Computed values

monoclinic CdAlGeN₃ (Cc) was studied in r2SCAN, where its V/N equals 12.1 Å3/atom.
Within r2SCAN, K2W3Mo3Se6 (Pm) is found to have a V/N of 23.6 Å3/atom.
monoclinic Na₅Mn₆Sb₄As₂ (Cm) was studied in r2SCAN, where its V/N equals 24.2 Å3/atom.
Within PBE, monoclinic CsSrPS₄ (P2₁) is found to have a V/N of 30.4 Å3/atom.
Within r2SCAN+rVV10, InGaSeS2 (Cmc21) is found to have a V/N of 23.3 Å3/atom.
LaFeO3 (I4/mcm) was studied in r2SCAN+U, where its V/N equals 12.1 Å3/atom. As measured, LaFeO3 (Pnma) has a volume of 12.14 Å³/atom (275 K, diffraction).
Within r2SCAN+U, MnFeRe2O8 (P-1) is found to have a V/N of 11.1 Å3/atom.
hexagonal CeNi₃B₂ (P6/mmm) was studied in r2SCAN, where its V/N equals 11.4 Å3/atom.
Within r2SCAN+rVV10, monoclinic rhenium tetrachloride (P2/c) is found to have a V/N of 24.4 Å3/atom.
rhombohedral La₄Cu₂O₄Se₃ (R3̄m) was studied in r2SCAN+rVV10, where its V/N equals 19.3 Å3/atom.
hexagonal EuAuGe (P6̄m2) was studied in r2SCAN, where its V/N equals 23.0 Å3/atom. As measured, EuAuGe (Imm2) has a volume of 22.27 Å³/atom (diffraction).
rhombohedral Hf₅SnC₃S (R3m) was studied in r2SCAN, where its V/N equals 15.4 Å3/atom.
Within HSEsol, hexagonal strontium hydride (P6/mmm) is found to have a V/N of 12.3 Å3/atom. In the lab, SrH2 (Pnma) shows a volume of 14.93 Å³/atom (293 K, diffraction).
rhombohedral Ho₂Ni₃Ge (R3̄m) was studied in r2SCAN, where its V/N equals 15.5 Å3/atom.
tetragonal Sc₂Fe (I4/mmm) was studied in r2SCAN, where its V/N equals 18.6 Å3/atom.
tetragonal yttrium niobate was studied in r2SCAN, where its V/N equals 12.4 Å3/atom. When YNbO4 (C2/c) is measured, the volume is 12.22 Å³/atom (diffraction).
triclinic Fe₂Si₂O₅(OH)₄ (P1) was studied in r2SCAN+U, where its V/N equals 10.3 Å3/atom.
Within PBE, hexagonal Ce₃Si₅P (P6̄2m) is found to have a V/N of 19.6 Å3/atom.
Within PBE, orthorhombic calcium hydride (Cmce) is found to have a V/N of 12.6 Å3/atom. Experimentally, CaH2 (Pnma) has a volume of 11.98 Å³/atom (diffraction).
Within r2SCAN, Rb2CuSbSe4 (P21/m) is found to have a V/N of 34.8 Å3/atom.
Within PBE, tetragonal BaCu₂Se₂ (I4/mmm) is found to have a V/N of 21.8 Å3/atom. In experiments on it, the volume is 21.52 Å³/atom (diffraction).
rhombohedral Tl₂AgI₃ (R3̄) was studied in PBE, where its V/N equals 37.5 Å3/atom. In the lab, it shows a volume of 34.87 Å³/atom (diffraction).
Within PBE, FeBe4Si (F-43m) is found to have a V/N of 8.3 Å3/atom.
Within r2SCAN+rVV10, monoclinic Sr(SeCN)₂ (C2/c) is found to have a V/N of 20.2 Å3/atom.